{"formula": "Ta3NbO10", "sg": "Pm", "case": "+1% uniaxial strain along [010]", "xc": "DFT (PBE)", "volume per atom [Å³ per atom]": 14.2}
{"formula": "VAlO3", "sg": "R-3", "case": "-4.5% biaxial strain in the (0001) plane", "xc": "DFT (PBEsol)", "volume per atom [Å³ per atom]": 8.7}
{"formula": "HfTi2CN2", "sg": "P3m1", "xc": "DFT (PBEsol)", "volume per atom [Å³ per atom]": 10.3}
{"formula": "La2InFeO6", "sg": "R-3", "xc": "MACE-MPA-0 (machine-learned potential)", "volume per atom [Å³ per atom]": 13.4}
{"formula": "zinc silicon nitride (ZnSiN2)", "sg": "P21/c", "case": "at 5 GPa", "xc": "DFT (PBEsol)", "volume per atom [Å³ per atom]": 10.6}
{"formula": "Ca2CrPO6", "sg": "Cmc21", "xc": "PBE+U", "volume per atom [Å³ per atom]": 13.7}
{"formula": "L10 manganese aluminum", "xc": "PET-OMat-S (machine-learned potential)", "volume per atom [Å³ per atom]": 13.3}
{"formula": "KScHf2O6", "sg": "P4/mmm", "xc": "SevenNet-0 (machine-learned potential)", "volume per atom [Å³ per atom]": 13.5}
{"formula": "cubic nickel monoxide", "xc": "DFT (PBEsol)", "remark": "doubtful", "volume per atom [Å³ per atom]": 8.6, "experiment": "volume 9.12 Å³/atom (diffraction)"}
{"formula": "GaAlNSb", "sg": "Pmm2", "xc": "DFT (PBEsol)", "volume per atom [Å³ per atom]": 18.2}
{"formula": "anti-rutile dititanium nitride", "xc": "revPBE", "volume per atom [Å³ per atom]": 12.7, "experiment": "volume 12.37 Å³/atom (diffraction)"}
{"formula": "Ga6AlP3As4", "sg": "R3m", "case": "+2% biaxial strain in the (0001) plane", "xc": "DFT (PBEsol)", "volume per atom [Å³ per atom]": 22.2}